Computed values

Ag3Sb (Pm-3m) / PBEsol / mean atomic volume 18.5 Å3/atom; vs experimental value: Ag3Sb (Pmm2): volume 18.69 Å³/atom (diffraction)
NaFeSn2O6 (C2/c), +1.6% (001) biaxial strain / PBEsol (remark: not the ground state) / mean atomic volume 14.1 Å3/atom
Na2SeO3 (P321) / PBEsol / mean atomic volume 14.3 Å3/atom; vs experimental value: Na2SeO3 (P21/c): volume 14.03 Å³/atom (293 K, diffraction)
Si7C (P-43m), +1.6% (111) biaxial strain / GFN1-xTB (tight binding) / mean atomic volume 19.3 Å3/atom